Task: estimate the DFT (PBEsol) result for Ga$_{5}$AlP$_{6}$ (Cm, monoclinic) (under biaxial strain of +1% in the (001) plane).
Answer: lattice constant a 6.731 Å, lattice constant b 11.66 Å, lattice constant c 6.645 Å, density 3.798 g/cm³, mean distance to the nearest neighbour 2.358 Å and shortest distance from Ga to its first shell of neighbours 2.357 Å

Experimentally, TaP (I41md) at ambient pressure has a highest zone-centre phonon of 411 cm⁻¹ (single crystal, Raman at room temperature).
Task: estimate the DFT (PBEsol) result for TaP (P6$_{3}$/mmc, hexagonal) (pressurized to 2.5 GPa) (remark: without LO-TO splitting).
Answer: highest zone-center phonon 438 cm⁻¹

Task: estimate the DFT-LDA result for Cs2Sc2SO3 (R-3m).
Answer: elastic constant C33 77.81 GPa, elastic constant C44 9.73 GPa, Poisson's ratio (Hill average) 0.399, longitudinal speed of sound in a polycrystal 4.510 km/s, transverse speed of sound in a polycrystal 1.851 km/s and elastic Debye temperature 211.3 K

Task: estimate the PBE+D3(BJ) result for Hg2Sb2Te5 (P-3m1).
Answer: volume 30 Å³ per atom

Q: What does LAK give for AgNaCl$_{2}$ (R$\bar{3}$m, rhombohedral) (remark: doubtful: it includes the strain energy of another functional's geometry)?
A: The formation energy is -1.5 eV per atom.

Task: estimate the DFT (r2SCAN) result for a two-dimensional crystal of NbSe$_{2}$.
Answer: work function 5.7 eV

Task: estimate the DFT (PBE) result for YScAlN$_{3}$ (C2/m, monoclinic) (remark: doubtful: it includes the strain energy of another functional's geometry).
Answer: formation energy -1.6 eV per atom

Task: estimate the DFT (PBE) result for CrTaO$_{4}$ (I4$_{1}$md, tetragonal) (collinear AFM, moments changing sign from one (001) plane to the next).
Answer: magnetic moment 0.0 μB per atom